Simulation summary

With HSE06 hybrid DFT, we obtain for Ag₂HgSnSeS₃ (Cm, monoclinic) a calculated smallest direct gap of 0.78 eV and a calculated band-gap energy (incl. SOC) of 0.77 eV.
Calculations on Sr₅Ti₂N₆ (C2/c, monoclinic) with HSE06 hybrid DFT yield a calculated smallest direct gap of 2.58 eV, a calculated band-gap energy (incl. SOC) of 2.58 eV, a D_calc of 4.29 g cm⁻³ and a decomposition energy (negative if stable) of 29 meV per atom.
With HSE06 hybrid DFT, we obtain for NaTiO(AsO4) (P21/c) a calculated smallest direct gap of 4.79 eV.
With HSE06 hybrid DFT, we obtain for La₂I₃Cl₃ (Cm, monoclinic) a calculated smallest direct gap of 3.28 eV and a calculated band-gap energy (incl. SOC) of 2.95 eV.
Calculations on Sr₇Ag₈Cr(AsO₄)₈ (P1, triclinic) with HSE06 hybrid DFT yield a calculated smallest direct gap of 2.19 eV, a D_calc of 5.20 g cm⁻³ and a decomposition energy (negative if stable) of 43 meV per atom.
With HSE06 hybrid DFT, we obtain for K₂MgZnF₆ (Fm-3m, cubic) a calculated smallest direct gap of 8.35 eV.
With HSE06 hybrid DFT, we obtain for AgAlTeSe (I2₁2₁2₁, orthorhombic) a calculated smallest direct gap of 2.07 eV.
With HSE06 hybrid DFT, we obtain for PrSeF (P4/nmm) (remark: 4f levels left out) a calculated smallest direct gap of 1.74 eV.
With HSE06 hybrid DFT, we obtain for Ag2GeSeS2 (Cmc21) a calculated smallest direct gap of 1.48 eV.
Calculations on Sc₄N₂S₃ (C2/m, monoclinic) with HSE06 hybrid DFT yield a calculated smallest direct gap of 2.45 eV.
Calculations on Ca₄Al₆O₁₃ (I-43m, cubic) with HSEsol yield a calculated smallest direct gap of 5.57 eV, a D_calc of 2.64 g cm⁻³ and a decomposition energy (negative if stable) of 61 meV per atom. Experimentally, it has a density of 2.5 g/cm³ (sodalite type, single crystal, directly measured density).
With HSE06+D3, we obtain for SrCaPb (Pnma, orthorhombic) a calculated smallest direct gap of 0.53 eV, a calculated band-gap energy (incl. SOC) of 0.34 eV, a D_calc of 5.53 g cm⁻³ and a decomposition energy (negative if stable) of -33 meV per atom.
Calculations on LaIrO₃ (Pnma, orthorhombic) with r²SCANh yield a calculated smallest direct gap of 2.00 eV, a D_calc of 9.96 g cm⁻³ and a decomposition energy (negative if stable) of 36 meV per atom.
With HSE06 hybrid DFT, we obtain for HgS₂ (Pbca, orthorhombic) (NM calculation) a calculated smallest direct gap of 2.01 eV and a D_calc of 5.68 g cm⁻³.
With HSE06 hybrid DFT, we obtain for In₃AlP₄ (P-43m, cubic) a calculated smallest direct gap of 2.08 eV and a calculated band-gap energy (incl. SOC) of 2.05 eV. Experimentally, In3AlP4 (alloy, P63mc) has a band gap of 2.05 eV (nanostructure, 300 K, cathodoluminescence).
Calculations on Sc₂GeO₅ (C2/c, monoclinic) with HSE06 hybrid DFT yield a calculated smallest direct gap of 6.18 eV and a calculated band-gap energy (incl. SOC) of 6.18 eV.
With r²SCANh, we obtain for NiVO₄ (C2/m, monoclinic) a calculated smallest direct gap of 1.30 eV, a D_calc of 4.39 g cm⁻³ and a decomposition energy (negative if stable) of 124 meV per atom.
Calculations on CuHg₂InSe₄ (I-42m, tetragonal) with HSE06 hybrid DFT yield a calculated smallest direct gap of 0.25 eV and a calculated band-gap energy (incl. SOC) of 0.15 eV.
Calculations on K₂Cd₂O₃ (P2₁/c, monoclinic) with HSE06 hybrid DFT yield a calculated smallest direct gap of 1.93 eV and a calculated band-gap energy (incl. SOC) of 1.93 eV.
With HSE06 hybrid DFT, we obtain for Sc4O4Se3 (Amm2) a calculated smallest direct gap of 1.38 eV.
Calculations on InO (Pbca, orthorhombic) with HSE06 hybrid DFT yield a calculated smallest direct gap of 1.67 eV and a D_calc of 5.47 g cm⁻³.
With HSE06 hybrid DFT, we obtain for Cs₂AuBr₅ (I4mm, tetragonal) a calculated smallest direct gap of 1.76 eV and a calculated band-gap energy (incl. SOC) of 1.44 eV.
With HSE06 hybrid DFT, we obtain for SnSbSe₂Cl (C2/m, monoclinic) a calculated smallest direct gap of 1.05 eV and a calculated band-gap energy (incl. SOC) of 0.78 eV.
With HSE06 hybrid DFT, we obtain for Zn₂TeSe (R3m, rhombohedral) a calculated smallest direct gap of 1.55 eV. In experiments on ZnSe0.5Te0.5 (alloy, F-43m), the band gap is 2.12 eV.
Calculations on BaSrHfSnO₆ (F-43m, cubic) with HSE06 hybrid DFT yield a calculated smallest direct gap of 5.81 eV.
With optB86b-vdW, we obtain for CdI2-type MnI₂ a calculated smallest direct gap of 1.48 eV. Experiment gives MnI2 (P-3m1) a band gap of 4.4 eV (film, 1 layer, scanning tunnelling microscopy and spectroscopy).
Calculations on Ca₁₂Be₁₇O₂₉ (F-43m, cubic) with HSE06 hybrid DFT yield a calculated smallest direct gap of 5.05 eV.
Calculations on K2ZnGeTe4 (I-42m) with HSE06 hybrid DFT yield a calculated smallest direct gap of 1.29 eV and a calculated band-gap energy (incl. SOC) of 0.88 eV.
Calculations on ScSbO₄ (Cmmm, orthorhombic) with HSE06 hybrid DFT yield a calculated smallest direct gap of 3.54 eV, a calculated band-gap energy (incl. SOC) of 3.55 eV, a D_calc of 5.41 g cm⁻³ and a decomposition energy (negative if stable) of -92 meV per atom.
Calculations on Ga₂Si₂O₇ (P2₁/c, monoclinic) with HSE06 hybrid DFT yield a calculated smallest direct gap of 5.89 eV.
With HSE06+D3, we obtain for zinc-blende InAs a calculated smallest direct gap of 0.60 eV, a calculated band-gap energy (incl. SOC) of 0.47 eV, a D_calc of 5.76 g cm⁻³ and a decomposition energy (negative if stable) of -219 meV per atom. As measured, it has a band gap of 0.36 eV (sphalerite, at Γ), a band gap of 0.36 eV (cubic, 300 K) and a density of 5.667 g/cm³ (cubic, 300 K).
Calculations on SrPbO3 (Imma) with HSE06 hybrid DFT yield a calculated smallest direct gap of 1.12 eV. In experiments on SrPbO3 (Pnma), the band gap is 1.76 eV (optical).